Simulation summary

| formula | space group | case | functional | computed band-gap energy [eV] | observed |
|---|---|---|---|---|---|
| SnHfS2Te2 | - | sheet | RPBE | 0.0 | - |
| AgTlI2 | P4/mmm | - | HSE | 1.2 | - |
| Mg2PbZrO6 | Fm-3m | - | GLLB-SC | 3.7 | - |
| rutile titanium dioxide | - | uniaxial strain ∥ [001]: +1% | HSEsol | 3.3 | unstrained TiO2 (rutile, P42/mnm): band gap 3.1 eV |
| InS | P63/mmc | - | LDA | 0.7 | InS (Pnnm): band gap 1.9 eV (single crystal, 300 K, optical measurements) |
| Rb2MnS2 | Ibam | on the lattice of Rb2MnSe2 | GGA-PBE | 1.1 | - |
| spinel Sc2ZnO4 | - | -2% equibiaxial strain in (001) | GGA-PBE | 3.1 | - |
| Pb2NbZrO6 | P4/mmm | -3% biaxial strain in the (001) plane | GGA-PBE | 0.0 | - |
| GaAlO3 | Cm | -1.6% biaxial strain in the (001) plane | HSE06@PBE | 4.9 | GaAlO3 (alloy, R-3c): band gap 6.45 eV (film, XPS energy-loss onset) |
| ZnMg2PAs | P3m1 | - | PBEsol+D3 | 0.6 | - |
| cobalt aluminide (CoAl) | P2_13 | - | LDA | 0.0 | CoAl (Pm-3m): band gap 0 eV (metallic, no gap) |
| FePdNi2 | R3m | -2% uniaxial strain along [0001] | WC | 0.0 | - |